Calculated properties

Task: estimate the PBE+D3(BJ) result for ILuPTl [#160].
Answer: lattice constant a 4.043 Å, lattice constant c 25.42 Å, density 7.439 g/cm³, mean distance to the nearest neighbour 2.859 Å, shortest distance from Lu to its first shell of neighbours 2.668 Å and longest distance from Lu to its first shell of neighbours 2.668 Å

Task: estimate the r2SCAN result for Al$_{3}$B$_{5}$N$_{8}$ [#8].
Answer: lattice constant a 9.677 Å, lattice constant b 5.512 Å, lattice constant c 4.827 Å, density 3.401 g/cm³, mean distance to the nearest neighbour 1.639 Å and β of the conventional cell 110.5 °

Q: What does r2SCAN give for LiH2N [I-4] (at 2 GPa)?
A: The lattice constant a is 4.809 Å, the lattice constant c is 10.04 Å, the density is 1.313 g/cm³ and the mean distance to the nearest neighbour is 1.276 Å.
When LiH2N (I-4) at ambient pressure is measured, the density is 1.178 g/cm³ (290.65 K). When LiH2N (tetragonal, I-4) at ambient pressure is measured, a = 5.01, c = 10.22 Å.

Task: estimate the PBE result for GeO$_{4}$Si [#109].
Answer: lattice constant a 6.182 Å, lattice constant c 5.618 Å, density 5.095 g/cm³ and mean distance to the nearest neighbour 1.805 Å

Q: What does PBE give for a 2D form of HfS$_{2}$Se$_{2}$Zr?
A: The lattice constant a is 3.730 Å, the lattice constant b is 6.456 Å, the mean distance to the nearest neighbour is 2.611 Å, the height between the outermost atoms is 3.247 Å, the shortest distance from Hf to its first shell of neighbours is 2.568 Å and the longest distance from Hf to its first shell of neighbours is 2.692 Å.

Task: estimate the PBEsol result for orthorhombic-I HfO$_{2}$.
Answer: lattice constant a 5.135 Å, lattice constant b 5.249 Å, lattice constant c 10.07 Å, density 10.30 g/cm³, mean distance to the nearest neighbour 2.082 Å and shortest distance from O to its first shell of neighbours 2.041 Å
In the lab, HfO2 (Pbca) shows a = 5.06, b = 10.017, c = 5.228 Å (diffraction, on the paper's own axes). In the lab, HfO2 (tetragonal, P42/nmc) shows a density of 10.01 g/cm³ (high-temperature phase).

Q: What does PBE give for Cd$_{4}$Hg$_{2}$SSe$_{5}$ [#156] (+0.8% biaxial strain in the (11-20) plane)?
A: The lattice constant a is 4.378 Å, the lattice constant c is 21.57 Å, the density is 5.976 g/cm³, the mean distance to the nearest neighbour is 2.667 Å, the shortest distance from Cd to its first shell of neighbours is 2.623 Å and the longest distance from Cd to its first shell of neighbours is 2.701 Å.

Q: What does rev-vdW-DF2 give for NbWSe3Te [P3m1] (-1% biaxial strain in the (0001) plane)?
A: The lattice constant a is 3.401 Å, the lattice constant c is 13.16 Å, the density is 8.074 g/cm³, the mean distance to the nearest neighbour is 2.604 Å, the shortest distance from Te to its first shell of neighbours is 2.728 Å and the longest distance from Te to its first shell of neighbours is 2.728 Å.

Task: estimate the PBE result for Ge$_{2}$Ni$_{2}$Sr [#139].
Answer: lattice constant a 4.200 Å, lattice constant c 10.35 Å, density 6.372 g/cm³, mean distance to the nearest neighbour 2.568 Å, shortest distance from Sr to its first shell of neighbours 3.310 Å and longest distance from Sr to its first shell of neighbours 3.711 Å
Experimentally, Ge2Ni2Sr (I4/mmm) has a = 4.17, c = 10.25 Å.

Q: What does PBEsol give for HfNbNi$_{2}$ [#123] (at 6 GPa)?
A: The lattice constant a is 3.023 Å, the lattice constant c is 6.236 Å, the density is 11.33 g/cm³, the mean distance to the nearest neighbour is 2.636 Å, the shortest distance from Ni to its first shell of neighbours is 2.626 Å and the longest distance from Ni to its first shell of neighbours is 3.186 Å.

Q: What does PBE+D3(BJ) give for TiSnSSe3 [P3m1]?
A: The lattice constant a is 3.652 Å, the lattice constant c is 11.77 Å, the density is 5.321 g/cm³ and the mean distance to the nearest neighbour is 2.592 Å.

Q: What does PBEsol give for sarcopside-type Ni$_{3}$O$_{8}$P$_{2}$ [#14] (+2% uniaxial strain along [010])?
A: The lattice constant a is 5.745 Å, the lattice constant b is 4.757 Å, the lattice constant c is 9.992 Å, the density is 4.452 g/cm³, the mean distance to the nearest neighbour is 1.661 Å and the shortest distance from Ni to its first shell of neighbours is 1.987 Å.
In the lab, Ni3O8P2 (P21/c) shows a = 5.831, b = 4.698, c = 10.11 Å (powder X-ray Rietveld refinement, on the paper's own axes).

Q: What does PBE give for GePdPt$_{3}$Si$_{3}$ [#6]?
A: The lattice constant a is 5.689 Å, the lattice constant b is 3.621 Å, the lattice constant c is 6.100 Å, the density is 11.21 g/cm³, the mean distance to the nearest neighbour is 2.461 Å and the β of the conventional cell is 90.13 °.

Q: What does rev-vdW-DF2 give for B$_{3}$GaN$_{3}$P [#25] (at 2 GPa)?
A: The lattice constant a is 2.806 Å, the lattice constant b is 6.276 Å, the lattice constant c is 5.060 Å, the density is 3.264 g/cm³ and the mean distance to the nearest neighbour is 1.549 Å.

Task: estimate the PBEsol result for NaAlTe2 [I4/mcm].
Answer: lattice constant a 8.126 Å, lattice constant c 6.780 Å, density 4.528 g/cm³ and mean distance to the nearest neighbour 2.834 Å
Experiment gives it a = 8.31 Å.

Q: What does PBE give for GaIn$_{3}$Se$_{2}$Te$_{2}$ [#22] (+1.5% biaxial strain in the (100) plane)?
A: The lattice constant a is 6.989 Å, the lattice constant b is 11.83 Å, the lattice constant c is 11.94 Å, the density is 5.569 g/cm³, the mean distance to the nearest neighbour is 2.909 Å and the shortest distance from Te to its first shell of neighbours is 2.841 Å.

Task: estimate the PBEsol result for SnSi2O6 [C222].
Answer: lattice constant a 5.217 Å, lattice constant b 9.554 Å, lattice constant c 5.874 Å, density 3.073 g/cm³ and mean distance to the nearest neighbour 1.654 Å

Task: estimate the PBEsol result for AsInPd$_{5}$ [#123] (-1.5% biaxial strain in the (001) plane).
Answer: lattice constant a 3.930 Å, lattice constant c 7.083 Å, density 10.96 g/cm³, mean distance to the nearest neighbour 2.562 Å, shortest distance from Pd to its first shell of neighbours 2.475 Å and longest distance from Pd to its first shell of neighbours 2.831 Å
As measured, unstrained AsInPd5 (P4/mmm) has a = 3.986, c = 6.981 Å (powder XRD).

Task: estimate the PBE result for MoTa [#65] (+1.6% biaxial strain in the (001) plane).
Answer: lattice constant a 3.285 Å, lattice constant b 4.745 Å, lattice constant c 4.408 Å, density 13.38 g/cm³, mean distance to the nearest neighbour 2.749 Å and shortest distance from Mo to its first shell of neighbours 2.749 Å

Task: estimate the PBEsol result for CuAu-ordered GaInP$_{2}$ [#115] (+0.8% biaxial strain in the (001) plane).
Answer: lattice constant a 4.020 Å, lattice constant c 5.645 Å, density 4.487 g/cm³, mean distance to the nearest neighbour 2.424 Å, shortest distance from P to its first shell of neighbours 2.389 Å and longest distance from P to its first shell of neighbours 2.527 Å

Task: estimate the PBE+U result for FeLuO$_{6}$Sr$_{3}$ [#167].
Answer: lattice constant a 9.880 Å and lattice constant c 11.29 Å

Q: What does PBE give for S$_{4}$SnTi [#74] (-0.5% uniaxial strain along [001])?
A: The lattice constant a is 6.987 Å, the lattice constant b is 7.449 Å, the lattice constant c is 10.33 Å, the density is 3.641 g/cm³, the mean distance to the nearest neighbour is 2.481 Å and the shortest distance from Sn to its first shell of neighbours is 2.574 Å.

Q: What does PBEsol give for AgCu3O2 [Cmce] (-1% uniaxial strain along [100])?
A: The lattice constant a is 5.674 Å, the lattice constant c is 8.489 Å, the density is 6.622 g/cm³, the mean distance to the nearest neighbour is 1.874 Å, the shortest distance from Cu to its first shell of neighbours is 1.818 Å and the longest distance from Cu to its first shell of neighbours is 1.818 Å.

Q: What does r2SCAN give for GeHfO$_{8}$TiZr [#82]?
A: The lattice constant a is 4.910 Å, the lattice constant c is 10.47 Å, the density is 6.816 g/cm³, the mean distance to the nearest neighbour is 1.867 Å, the shortest distance from Ti to its first shell of neighbours is 1.856 Å and the longest distance from Ti to its first shell of neighbours is 1.856 Å.